DFT results

Task: estimate the HSE06@PBE result for Na3HF2 (space group C2/m) (-0.8% uniaxial strain along [100]).
Answer: calculated lowest direct bandgap 5.398 eV

Task: estimate the EAM (force field) result for CoPtCu (space group P3m1).
Answer: polycrystalline shear modulus in the Voigt-Reuss-Hill approximation 50.06 GPa, Young's modulus (Voigt–Reuss–Hill average) 136.7 GPa, C$_{11}$ 265.9 GPa, C$_{12}$ 144.3 GPa, C$_{13}$ 112.2 GPa and C$_{33}$ 258.4 GPa

Task: estimate the MACE-MPA-0 (machine-learned potential) result for NaNdZr$_{2}$O$_{6}$ (space group Fm$\bar{3}$m) (remark: without LO-TO splitting).
Answer: top zone-centre optical mode 849 cm^-1

Experiment gives unstrained LuTaO4 (P2/c) a volume of 11.92 Å³/atom (diffraction).
Q: What does PET-MAD-S 1.6 (machine-learned potential) give for M'-LuTaO$_{4}$ (space group P2/c) (uniaxially strained by +2% along [010])?
A: The volume per atom is 12.0 Å^3/atom.

Q: What does HSE06@PBE give for SnPbCd$_{2}$Zn$_{4}$Te$_{8}$ (space group Pm) (ε$_{biax}$ = +2.4% in the (010) plane)?
A: The calculated lowest direct bandgap is 1.861 eV.

Task: estimate the HSE06 result for ordered Ge$_{0.9}$Si$_{0.1}$ (space group I$\bar{4}$m2) (+3.38% [001]/[110] shear strain) (remark: doubtful: the step to a band edge, which was taken from another method's bands, may not hold here).
Answer: calculated bandgap energy 0.71 eV

Q: What does AM05 give for Co$_{2}$TiRuSi$_{8}$ (space group Pmm2) (remark: doubtful: it includes the strain energy of another functional's geometry)?
A: The formation energy from the elements is -0.45 eV/atom.

Q: What does PBEsol give for Ca$_{2}$HfSnO$_{6}$ (space group P4/mmm)?
A: The volume per atom is 13.2 Å^3/atom.

Task: estimate the vdW-DF2 result for FeCo$_{2}$ (space group R3m) (ε$_{biax}$ = -1.5% in the (10$\bar{1}$0) plane).
Answer: calculated bandgap energy 0.00 eV

Task: estimate the AM05 result for ordered Ge$_{0.5}$Si$_{2.5}$N$_{4}$ (space group I$\bar{4}$).
Answer: calculated lowest direct bandgap 3.842 eV

Task: estimate the PBEsol result for wurtzite AlSb (ε$_{biax}$ = -0.5% in the (11$\bar{2}$0) plane).
Answer: lowest zone-centre optic mode frequency (negative when imaginary) 42.72 cm^-1

Task: estimate the PBE result for RuCuCo (space group Imm2) (keeping the RuIrCo lattice).
Answer: mean nearest-neighbor separation 2.584 angstrom and average distance from the Cu site to its 12 nearest neighbors 2.648 angstrom

Task: estimate the PBE result for V$_{2}$S$_{5}$ (space group Cmmm) (initial structure: P2/m).
Answer: formation energy from the elements -0.41 eV/atom

Q: What does PBE give for Ba$_{3}$SnTi$_{2}$O$_{9}$ (space group P4/mmm) (uniaxially strained by -0.8% along [001]) (remark: doubtful)?
A: The hole conductivity effective mass (directional harmonic mean) is 1.191 m0.

Q: What does PBE give for Cs2GeCl3I3 (space group R3m) (-0.75% uniaxial strain along [0001])?
A: The energy difference ΔE with respect to the unstrained lattice is 0.094 meV per atom and the uniaxial stress (tension positive) is -0.090 GPa.

Q: What does PBEsol give for Sc$_{2}$AlN$_{3}$ (space group P$\bar{3}$m1) (uniaxially strained by +3% along [1$\bar{1}$00]) (remark: without LO-TO splitting)?
A: The top zone-centre optical mode is 688 cm^-1.

As measured, GeSb2Te4 (R-3m) has a density of 6.467 g/cm³ (stable, layered, calculated from lattice parameters) and a = 4.25, c = 41 Å (trigonal).
Task: estimate the rev-vdW-DF2 result for rhombohedral GeSb$_{2}$Te$_{4}$.
Answer: density 6.306 g/cm³, mean nearest-neighbor separation 3.008 angstrom, lattice parameter along the a axis 4.286 angstrom, c 41.04 angstrom and average distance from the Ge site to its 6 nearest neighbors 2.997 angstrom

When YTaO4 (C2/c) is measured, the optical gap is 5.0 eV (single crystal, absorption edge from Tauc plots of polarized transmittance).
Q: What does PBE0 give for M-YTaO4 (space group C2/c)?
A: The calculated lowest direct bandgap is 6.627 eV.

Task: estimate the PBE result for K$_{4}$Na$_{4}$SiGe$_{3}$As$_{8}$ (space group C2) (biaxially strained by -3.6% in the (001) plane, cell otherwise fixed).
Answer: energy difference ΔE with respect to the unstrained lattice 13.45 meV per atom and average of the two in-plane principal stresses (tension taken as positive) -2.193 GPa

Q: What does PBE give for CsInSn$_{2}$O$_{6}$ (space group P4/mmm)?
A: The formation energy from the elements is -1.27 eV/atom.

Task: estimate the HSE06@PBE result for Na$_{3}$OCl (space group Pm$\bar{3}$m) (ε$_{biax}$ = -1% in the (111) plane).
Answer: calculated lowest direct bandgap 3.701 eV

Task: estimate the PBE result for ordered In$_{0.5}$Al$_{0.5}$Sb (space group R3m) (remark: without LO-TO splitting).
Answer: top zone-centre optical mode 298 cm^-1

Task: estimate the PBEsol result for NbW$_{3}$Si$_{4}$ (space group Pmm2) (keeping the ZrW$_{3}$Si$_{4}$ lattice).
Answer: mean nearest-neighbor separation 2.570 angstrom and average distance from the Nb site to its 12 nearest neighbors 2.841 angstrom

Q: What does HSE06+D3(BJ) give for Cd3S2Se (space group P-3m1)?
A: The calculated lowest direct bandgap is 1.423 eV.